DFT results

Q: What does DD-r²SCANH give for ZnV2O6 in Amm2?
A: The calculated widest gap near the Fermi level is 4.509 eV and the calculated gap between filled and empty levels is 4.509 eV.
When ZnV2O6 (C2/m) is measured, the band gap is 2.09 eV (powder, diffuse reflectance).

Q: What does HSE06 give for As(Se) in α-copper indium diselenide (1/16 substitution)?
A: The calculated widest gap near the Fermi level is 0.569 eV and the calculated gap between filled and empty levels is 0.000 eV.
Experimentally, undoped CuInSe2 (I-42d) has a band gap of 1.04 eV (298 K).

Task: estimate the r²SCAN+D3(BJ) result for a neutral Cd vacancy (site 4 of 4) in Cd4Zn4S7Te in Pm (32-atom cell) (remark: doubtful: the moment doesn't fit the electron count, so bands are partly filled on this k-mesh).
Answer: calculated widest gap near the Fermi level 1.434 eV and calculated gap between filled and empty levels 0.000 eV

Task: estimate the HSE06 result for tetragonal LaYCu2O2Te2 in P4mm.
Answer: calculated widest gap near the Fermi level 2.033 eV and calculated gap between filled and empty levels 2.033 eV

Task: estimate the LDA result for C(P) (site 1 of 4) in monoclinic GaAl5P4As2 in Cm (12.5% C-doped).
Answer: calculated widest gap near the Fermi level 1.270 eV and calculated gap between filled and empty levels 0.000 eV

Q: What does vdW-DF-cx give for V(O)[0] (site 3 of 3) in monoclinic potassium carbonate (K2CO3) in P21/c (periodic cell with 24 atoms)?
A: The calculated widest gap near the Fermi level is 2.889 eV and the calculated gap between filled and empty levels is 2.889 eV.

Q: What does HSE06 give for Te substituting for I (site 1 of 2) in BaSrTl2I6 in R3 (8.33% Te)?
A: The calculated widest gap near the Fermi level is 2.801 eV, the calculated gap between filled and empty levels is 0.994 eV, the net spin moment of the cell is 1 μB and the largest spin moment on one atom is 0.707 μB.

Task: estimate the HISS result for β-arsenic telluride.
Answer: calculated widest gap near the Fermi level 0.600 eV and calculated gap between filled and empty levels 0.600 eV
As measured, As2Te3 (C2/m) has a band gap of 1.0 eV (298 K).

Task: estimate the r²SCANh result for C(O) (next to 2 Mo and 1 Ni) in wolframite-type nickel molybdate (1/32 substitution) (remark: not the ground state).
Answer: calculated widest gap near the Fermi level 1.534 eV, calculated gap between filled and empty levels 1.534 eV, net spin moment of the cell 16 μB and largest spin moment on one atom 1.716 μB
Experimentally, undoped NiMoO4 (P2/c) has a band gap of 1.7 eV (polycrystal, 295 K, optical reflectance edge).

Task: estimate the HSE06 result for Cd(i)[0] in orthorhombic ordered Cd0.6Zn0.4S0.4Te0.6 in Imm2 (periodic cell with 30 atoms).
Answer: calculated widest gap near the Fermi level 0.355 eV and calculated gap between filled and empty levels 0.000 eV

Q: What does HSE06 give for Cl(O) (next to 4 Gd) in cubic gadolinium stannate (Gd2Sn2O7) in Fd-3m (1/28 substitution) (remark: doubtful: the k-mesh, or the interpolation on it, may be too coarse)?
A: The calculated widest gap near the Fermi level is 3.874 eV.
In experiments on undoped Gd2Sn2O7 (Fd-3m), the band gap is 4.9 eV (experimental value quoted from Pei et al.).

Task: estimate the DD-r²SCANH result for MgVI4 in R-3m.
Answer: calculated widest gap near the Fermi level 4.433 eV, calculated gap between filled and empty levels 4.433 eV and largest spin moment on one atom 2.711 μB

Q: What does HSEsol give for V(Se)[0] (site 4 of 4) in monoclinic SnPt3S4Se4 in Cm (periodic cell with 36 atoms)?
A: The calculated widest gap near the Fermi level is 0.361 eV and the calculated gap between filled and empty levels is 0.361 eV.

Task: estimate the r²SCAN+rVV10 result for In(Al) (4-fold site) in brownmillerite dicalcium aluminate (1/8 substitution).
Answer: calculated widest gap near the Fermi level 3.304 eV and calculated gap between filled and empty levels 3.304 eV

Task: estimate the HSE06 result for S(Pb)[0] (site 1 of 3) in monoclinic Pb5SnS6 in C2/m (periodic cell with 36 atoms).
Answer: calculated widest gap near the Fermi level 0.906 eV and calculated gap between filled and empty levels 0.906 eV

Q: What does HISS give for O(i)[0] in triclinic Bi4V2O11 in P-1 (periodic cell with 34 atoms)?
A: The calculated widest gap near the Fermi level is 3.973 eV and the calculated gap between filled and empty levels is 3.973 eV.